DFT results

According to HSE06+D3(BJ), a vanadium substitutional on Mo in MoOCl4 (space group I4, tetragonal) (1 in 4) has a calculated largest spacing between adjacent energy levels near the Fermi level of 2.132 eV, a calculated gap between the highest occupied and lowest unoccupied levels of 2.132 eV, a total magnetization of the cell of 1 Bohr magnetons and a maximum spin magnetic moment on a single atom of 0.424 Bohr magnetons.

According to HSE06, a S substitutional on O (S_O) in FrBe2BO3F2 (space group R32, rhombohedral) (1 in 12) has a calculated largest spacing between adjacent energy levels near the Fermi level of 5.666 eV and a calculated gap between the highest occupied and lowest unoccupied levels of 5.666 eV.

According to LDA, a N substitutional on Se (N_Se) (site 2 of 4) in ordered ZnS0.5Se0.5 (space group Pm, monoclinic) (1 in 8) has a calculated largest spacing between adjacent energy levels near the Fermi level of 1.350 eV and a calculated gap between the highest occupied and lowest unoccupied levels of 0.000 eV.

According to r2SCAN+D3(BJ), Te substituting for Al in RuAl2 (space group Fddd) (1 in 32) has a calculated largest spacing between adjacent energy levels near the Fermi level of 0.287 eV and a calculated gap between the highest occupied and lowest unoccupied levels of 0.000 eV. In the lab, undoped RuAl2 (Fddd) shows a band gap of 0.3 eV (polycrystal, 95% dense, Arrhenius fit of resistivity above 500 K).

According to DD-RSH-CAM, ordered LuTa0.5Nb0.5O4 (space group P2, monoclinic) has a calculated largest spacing between adjacent energy levels near the Fermi level of 6.590 eV and a calculated gap between the highest occupied and lowest unoccupied levels of 6.590 eV.

According to HSE06, a neutral Ga-on-B antisite defect (Ga_B) (site 1 of 3) in GaAl4B3N8 (space group Cm, monoclinic) (32-atom cell) has a calculated largest spacing between adjacent energy levels near the Fermi level of 5.591 eV and a calculated gap between the highest occupied and lowest unoccupied levels of 5.591 eV.

According to HSE12s, the mercury zinc iron selenide Hg3Zn5FeSe9 (space group Cm, monoclinic) (close pair) (remark: doubtful) has a calculated largest spacing between adjacent energy levels near the Fermi level of 0.898 eV.

According to TASK, a neutral Al-site vacancy (V_Al) (next to 2 As and 2 P) in ordered Ga0.25Al0.75P0.5As0.5 (space group P-4m2, tetragonal) (32-atom cell) has a calculated largest spacing between adjacent energy levels near the Fermi level of 2.013 eV and a calculated gap between the highest occupied and lowest unoccupied levels of 0.000 eV.

According to HLE16, a Te substitutional on Bi (Te_Bi) in intermetallic Cs2AuBi (space group Cmcm, orthorhombic) (1 in 8) has a calculated largest spacing between adjacent energy levels near the Fermi level of 0.700 eV and a calculated gap between the highest occupied and lowest unoccupied levels of 0.268 eV.

At the HSE06 level, Al substituting for Te in TeO3 (space group R-3c) (1 in 8) shows a calculated largest spacing between adjacent energy levels near the Fermi level of 1.431 eV, a calculated gap between the highest occupied and lowest unoccupied levels of 0.000 eV, a total magnetization of the cell of 3 Bohr magnetons and a maximum spin magnetic moment on a single atom of 0.445 Bohr magnetons. Experiment gives undoped TeO3 (R-3c) a band gap of 3.1 eV (reanalysis of a published diffuse reflectance spectrum).

At the HSE06 level, ordered Mg0.125Zn0.875O (space group C2/m, monoclinic) shows a calculated largest spacing between adjacent energy levels near the Fermi level of 2.996 eV and a calculated gap between the highest occupied and lowest unoccupied levels of 2.996 eV.

At the r2SCAN+D3(BJ) level, N substituting for O (next to 1 Mg and 3 Sn) in Mg3Sn2ZnO6 (space group Pm) (1 in 24) shows a calculated largest spacing between adjacent energy levels near the Fermi level of 1.745 eV and a calculated gap between the highest occupied and lowest unoccupied levels of 0.234 eV.

According to DD-r2SCANH, Ag2GeS3 (space group Cm, monoclinic) has a calculated largest spacing between adjacent energy levels near the Fermi level of 1.880 eV and a calculated gap between the highest occupied and lowest unoccupied levels of 1.880 eV. In the lab, Ag2GeS3 (Cmc21) shows a band gap of 1.98 eV (optical absorption edge).

According to LDA, a neutral I vacancy in MgHgI2 (space group P63/mmc) (32-atom cell) (remark: doubtful: the moment doesn't fit the electron count, so bands are partly filled on this k-mesh) has a calculated largest spacing between adjacent energy levels near the Fermi level of 1.618 eV and a calculated gap between the highest occupied and lowest unoccupied levels of 0.000 eV.

According to HSE06, ordered AlP0.5As0.5 (space group P1, triclinic) has a calculated largest spacing between adjacent energy levels near the Fermi level of 2.383 eV and a calculated gap between the highest occupied and lowest unoccupied levels of 2.383 eV.

According to PBEsol, the magnesium cadmium zinc sulfide MgCd4ZnS6 (space group Pm, monoclinic) has a calculated largest spacing between adjacent energy levels near the Fermi level of 1.361 eV and a calculated gap between the highest occupied and lowest unoccupied levels of 1.361 eV.

At the HISS level, a Sb substitutional on Cd (Sb_Cd) (next to 4 Te) in ordered CdS0.25Te0.75 (space group Pmm2, orthorhombic) (1 in 16) shows a calculated largest spacing between adjacent energy levels near the Fermi level of 0.701 eV and a maximum spin magnetic moment on a single atom of 0.375 Bohr magnetons.

At the PBEsol level, a Sn substitutional on Ga (Sn_Ga) in magnesium gallium aluminum oxide MgGaAlO4 (space group C2/m, monoclinic) (1 in 6) shows a calculated largest spacing between adjacent energy levels near the Fermi level of 2.873 eV and a calculated gap between the highest occupied and lowest unoccupied levels of 0.000 eV.

At the HSE06 level, a S substitutional on Se (S_Se) in cubic Na3PSe4 (space group I-43m, cubic) (1 in 16) shows a calculated largest spacing between adjacent energy levels near the Fermi level of 2.241 eV and a calculated gap between the highest occupied and lowest unoccupied levels of 2.241 eV.

According to SCAN+rVV10, a Bi substitutional on Sn (Bi_Sn) in Sn3PtS7Te (space group R3m, rhombohedral) (1 in 6) has a calculated largest spacing between adjacent energy levels near the Fermi level of 0.282 eV and a calculated gap between the highest occupied and lowest unoccupied levels of 0.000 eV.

According to vdW-DF-C09, an I substitutional on S (I_S) in ordered MgS0.5Se0.5 (space group I-42d, tetragonal) (25% I) has a calculated largest spacing between adjacent energy levels near the Fermi level of 2.211 eV and a calculated gap between the highest occupied and lowest unoccupied levels of 0.000 eV.

At the DD-r2SCANH level, rhombohedral Bi2Se3 shows a calculated largest spacing between adjacent energy levels near the Fermi level of 0.852 eV and a calculated gap between the highest occupied and lowest unoccupied levels of 0.852 eV. Measurements on it find a band gap of 0.2 eV (trigonal layered, optical measurement).

According to DD-r2SCANH, BeZnGe2N4 (space group I-4) has a calculated largest spacing between adjacent energy levels near the Fermi level of 4.367 eV and a calculated gap between the highest occupied and lowest unoccupied levels of 4.367 eV.

At the LDA level, a Mo substitutional on P (Mo_P) in PH4I (space group P4/nmm, tetragonal) (1 in 8) (remark: doubtful) shows a calculated largest spacing between adjacent energy levels near the Fermi level of 0.868 eV.